First-principles data

formula	symmetry	case	functional	calculated electronic band gap [eV]	observed
ScCuS₂	R-3m	-	LDA	1.00	ScCuS2 (P3m1): band gap 2.05 eV (powder, diffuse reflection spectroscopy)
NbCuNi₆	Cmmm	under 8 GPa	BEEF-vdW	0.00	-
AgInAt₄	I-4	+1.6% (001) biaxial strain, out-of-plane dimension fixed	HSE06	2.23	-
ordered Hf₀.₂₅Zr₀.₅Ti₀.₂₅O₂	Pm	+3% isotropic strain within the (001) plane	HSE06	4.88	-
Cs₂SnCl₄Br₂	C2/m	-	DD-RSH-CAM+SOC	5.05	-
ordered Ti₀.₅Hf₀.₅Ga₃	P4/mmm	same cell size and shape as ScHfGa₆	SOGGA	0.00	-
ordered Ba₁.₅Ca₀.₅SnBi	Fmmm	-	r²SCAN	0.00	-
ordered In₀.₂₅Ga₀.₇₅P₀.₇₅As₀.₂₅	P3m1	-	LDA	0.60	-